Simulation summary

| Formula | Space group | Case | Functional | Result | experiment |
|---|---|---|---|---|---|
| orthorhombic TaTi3SiC2 | Cmcm, No. 63 | - | DFT-PBEsol | V/N 12.6 Å³ per atom | - |
| monoclinic CeFeC2 | Cc, No. 9 | - | HISS | calculated min. direct gap 0.612 eV | - |
| CO2 phase III | - | +0.75% biaxial strain in the (010) plane | HSE06+D3 | V/N 15.3 Å³ per atom | unstrained CO2 (Pa-3): volume 14.82 Å³/atom (150 K, diffraction) |
| Al4SnSiTe2 | I-4 | +1% biaxial strain in the (001) plane | DFT-PBEsol | V/N 28.3 Å³ per atom | - |